Simulation summary

At the MACE-MPA-0 (machine-learned potential) level, CaH12O6Br2 (P321) (-0.5% uniaxial strain along [0001]) shows a mean atomic volume of 11.3 Å³ per atom. Experimentally, unstrained CaH12O6Br2 (P321) has a volume of 11.04 Å³/atom (diffraction).
At the WC level, Al2Ga3InN6 (Cm) (remark: doubtful) shows a hole effective mass m_h* harmonically averaged over directions of 0.574 mₑ.
According to PET-OMAD-S (machine-learned potential), In3NPAs (P3m1) has a wavenumber of the lowest-lying optical phonon at the Brillouin zone centre (negative if imaginary) of 37.14 1/cm.
At the MACE-MPA-0 (machine-learned potential) level, GaIn3Te2Se2 (F222) (+1.5% isotropic strain within the (010) plane) shows a mean atomic volume of 31.1 Å³ per atom.